Formula  Symmetry  Case  Functional  Remark  Result  lab value
In3P2As  I-4m2  (1 0 0)-oriented surface, 4.3 Å film  HSE06@PBE  -  electron affinity 3.32 eV  -
NiFeB2  Pmn21  (0 1 0)-oriented surface, 15.3 Å film  DFT (PBEsol)  doubtful  density of states within about 0.2 eV of the Fermi level 0.527 states/eV per atom  -
fcc cobalt  -  (0 0 1)-oriented surface, 8.7 Å film  DFT (PBEsol)  -  work function 4.79 eV  Co (fcc, Fm-3m): work function 5 eV
Cd3GeS4  R3m  gallium atom occupying a germanium lattice site, 1 in 4  PET-OMAD-S (machine-learned potential)  -  substitution energy -0.22 eV  -
CdZn  P-6m2  (11-20) surface, 7.3 Å film  revPBE  -  surface energy 0.57 J/m2  -
Mg2Ag3In3  P-6m2  neutral Ag-on-Mg antisite (site 2 of 2), 24-atom cell  DFT (PBE)  -  mean outward shift of the defect site's first shell of neighbours -0.014 Å; largest shift of a host atom 0.061 Å  -
disilver trioxide  Fdd2  -  MACE-MPA-0+D3(BJ) (machine-learned potential)  -  formation energy -0.09 eV/atom  formation enthalpy 33.9 kJ/mol, or 0.0703 eV/atom (298 K)
L10 FeNi  P4/mmm  -  PET-OMat-S (machine-learned potential)  -  shear modulus (Hill average) 84.61 GPa; Young's modulus (Hill average) 217.8 GPa; Poisson's ratio (Hill average) 0.287; longitudinal speed of sound in a polycrystal 5.776 km/s; transverse speed of sound in a polycrystal 3.156 km/s; elastic Debye temperature 468.4 K  FeNi (alloy, Fm-3m): Debye temperature 419 K (from elastic constants, from low-temperature single-crystal elastic constants)
Ta3HfC4  Pm-3m  -  r2SCAN meta-GGA  -  lattice constant a 4.500 Å  -
BiSbSeTe2  R3m  atomically thin sheet, 3 layers  PBE+D3(BJ)  -  mean distance to the nearest neighbour 3.010 Å; height between the outermost atoms 26.89 Å; mean spacing of the layers 9.874 Å  -
Co2MoTa  Pmmm  (1 1 0)-oriented surface, 6.5 Å film  r2SCAN meta-GGA  doubtful: it includes the strain energy of another functional's geometry  surface energy 2.73 J/m2  -
ZnCd3S4  P3m1  under -2.4% of biaxial strain in the (0001) plane (on the ordered crystal's own axes)  DFT-LDA  -  calculated widest gap near the Fermi level 0.998 eV; calculated gap between filled and empty levels 0.998 eV  -
AlScYN3  P3m1  (11-20)-oriented surface, 8.0 Å film  DFT (PBE)  -  surface energy 2.01 J/m2  -
Zn4Cd3MgO8  Cm  neutral zinc monovacancy (site 1 of 3), 32-atom cell  r2SCAN+rVV10  -  net spin moment of the cell 1.927 μB; largest spin moment on one atom 0.371 μB  -
alpha-Ga4GeO8  -  -  r2SCAN0  -  calculated widest gap near the Fermi level 5.362 eV; calculated gap between filled and empty levels 5.362 eV  -
hexagonal NiSe  P63/mmc  -  r2SCAN meta-GGA  -  volume 15.2 Å³/atom  volume 15.51 Å³/atom (diffraction)
silicon diselenide  I-42d  (1 1 0)-oriented surface, 6.3 Å film  DFT (PBE)  -  electron affinity 4.30 eV  -
AuYGe  P63mc  -  DFT (PBEsol)  -  density of states within about 0.2 eV of the Fermi level 0.248 states/eV per atom  -
TiIrO4  P21/c  (010) surface, 4.6 Å film  DFT (PBEsol)  -  work function 6.29 eV  -
wurtzite magnesium telluride  -  (10-10)-oriented surface, 11.9 Å film  r2SCAN+D4  -  surface energy 0.41 J/m2  -
W2CrMoO12  Cm  -  r2SCAN+rVV10  -  calculated band gap 1.50 eV  -
PdPtSi  P-62m  -  PET-OMAD-S (machine-learned potential)  -  formation energy -0.77 eV/atom  -
aluminum tribromide  C2/m  atomically thin sheet, 3 layers  PET-OMAD-S+D3(BJ) (machine-learned potential)  -  cleavage energy 0.30 J/m2  -
Heusler AlRu2Ti  -  (1 1 0)-oriented surface, 12.8 Å film  r2SCAN+SOC  -  calculated band gap 0.00 eV  -
V2ScCs3O8  P-3m1  neutral oxygen monovacancy (2-fold site), 28-atom cell, from the pure elements  DFT (PBE)  -  formation energy 4.79 eV  -
Sr3CaAl6O13  R3m  -  DFT (PBEsol)  -  density 3.076 g/cm³; mean distance to the nearest neighbour 1.887 Å; lattice constant a 12.77 Å; lattice constant c 7.721 Å; mean distance from Ca to its 4 nearest neighbours 2.296 Å; mean distance from Sr to its 4 nearest neighbours 2.420 Å  -
Zr3Te2S  R32  -  r2SCAN meta-GGA  -  bulk modulus 109 GPa  -
InAlP2  P-4m2  -  DFT (PBE)  -  density 3.610 g/cm³; mean distance to the nearest neighbour 2.442 Å; mean distance from In to its 4 nearest neighbours 2.557 Å; mean distance from Al to its 4 nearest neighbours 2.404 Å  -
TiHfSi2  P21/m  neutral titanium monovacancy, 32-atom cell, from the pure elements  vdW-DF-C09  doubtful: it includes the strain energy of another functional's geometry  formation energy 3.50 eV  -
TaCo2Cu  P3m1  (11-20) surface, 8.0 Å film  DFT (PBE)  -  density of states within about 0.2 eV of the Fermi level 1.139 states/eV per atom; spin polarisation near the Fermi level -30.74 %; largest spin moment on one atom 1.565 μB  -
SnGeSiN4  Pm  Bi substituting for Ge (site 1 of 2), 1 in 4  DFT (PBE)  doubtful  net spin moment of the cell 0.332 μB; largest spin moment on one atom 0.059 μB  -
TiGeSi  F222  (1 1 0)-oriented surface, 8.4 Å film  DFT-LDA  -  calculated band gap 0.00 eV  -